Computed values

BaIrGeO6 [P312, trigonal] was studied in optB88-vdW, where its magnetic moment equals 0.2 Bohr magnetons per atom.
USn intermetallic [R-3m, rhombohedral] was studied in DFT-LDA, where its magnetic moment equals 0.9 Bohr magnetons per atom.
Sr3V2Se7 (strontium vanadium selenide) [I4/mmm, tetragonal] (at 3 GPa) was studied in BEEF-vdW, where its magnetic moment equals 0.2 Bohr magnetons per atom.
chromium nitride [I4/mmm, tetragonal] (-3% uniaxial strain along [100]) was studied in HSE06 hybrid DFT, where its magnetic moment equals 0.0 Bohr magnetons per atom.
Within GGA-PBEsol, Co7CuN2 (cobalt copper nitride) [P4/mmm, tetragonal] is found to have a magnetic moment of 1.0 Bohr magnetons per atom.
Within GGA-PBEsol, YFeIn intermetallic [C2/m, monoclinic] is found to have a magnetic moment of 0.1 Bohr magnetons per atom.
Within N12, PtCo3Ge2 [P-6m2] is found to have a magnetic moment of 0.2 Bohr magnetons per atom.
Ba2DyBiO6 (barium dysprosium bismuth oxide) [Fm-3m, cubic] (at 2 GPa) was studied in GGA-PBEsol, where its magnetic moment equals 0.5 Bohr magnetons per atom.
ordered Ta0.75Nb0.25FeCoGa [P-43m, cubic] (at 6 GPa) was studied in r2SCAN meta-GGA, where its magnetic moment equals 0.3 Bohr magnetons per atom.
Magnéli phase V9O17 (+1.5% biaxial strain in the (001) plane) was studied in DFT-LDA, where its magnetic moment equals 0.4 Bohr magnetons per atom.
Pt2Pd2Fe5 intermetallic [C2/m, monoclinic] was studied in DFT-LDA, where its magnetic moment equals 1.7 Bohr magnetons per atom.
Ir3Co2 intermetallic [Cmmm, orthorhombic] was studied in AM05, where its magnetic moment equals 0.7 Bohr magnetons per atom.
InFeTa2O8 (indium iron tantalum oxide) [Cm, monoclinic] was studied in r2SCAN meta-GGA, where its magnetic moment equals 0.4 Bohr magnetons per atom.
TaMn2S6 (tantalum manganese sulfide) [C2/m, monoclinic] (spins ferromagnetic) was studied in MS-PBEl, where its magnetic moment equals 0.6 Bohr magnetons per atom.
Ba2NbMoO6 (barium niobium molybdenum oxide) [Fm-3m, cubic] (at 5 GPa) was studied in GGA-PBEsol (remark: not the ground state), where its magnetic moment equals 0.0 Bohr magnetons per atom.
Within GGA-PBEsol, BaVNiAs2 (barium vanadium nickel arsenide) [I-4m2, tetragonal] (spins 120° spiral) is found to have a magnetic moment of 0.0 Bohr magnetons per atom.
Within r2SCAN meta-GGA, Sc4TiMnCo6 intermetallic [P-3m1, trigonal] (remark: doubtful) is found to have a magnetic moment of 0.5 Bohr magnetons per atom.
Within GGA-PBEsol, V6NiSi [Pm-3] is found to have a magnetic moment of 0.1 Bohr magnetons per atom.
NbCo2 [P63/mmc] (-1.5% uniaxial strain along [0001], other dimensions held) was studied in r2SCAN meta-GGA, where its magnetic moment equals 0.8 Bohr magnetons per atom.
inverse Heusler Mn2CoGe (-2.25% biaxial strain in the (001) plane, other dimensions held) was studied in r2SCAN meta-GGA (remark: doubtful: the run may have ended in a false, metastable or unconverged electronic or spin state), where its magnetic moment equals 2.1 Bohr magnetons per atom. As measured, unstrained Mn2CoGe (F-43m) has a saturation moment per atom of 0.7475 μB (polycrystal, 5 K, SQUID).
Within r2SCAN meta-GGA, UAs [Pm-3m] is found to have a magnetic moment of 1.5 Bohr magnetons per atom.
Within LDA+U+SOC, KGdSeS [P2/m, monoclinic] is found to have a magnetic moment of 1.7 Bohr magnetons per atom.
Within r2SCAN meta-GGA, MoAg7 intermetallic [I4/mmm, tetragonal] (remark: not the ground state) is found to have a magnetic moment of 0.0 Bohr magnetons per atom.
LuCu6N8 (lutetium copper nitride) [Fm-3m, cubic] (on the lattice of LuCu6O8) was studied in optB86b-vdW (remark: doubtful: the run may have ended in a false, metastable or unconverged electronic or spin state), where its magnetic moment equals 0.0 Bohr magnetons per atom.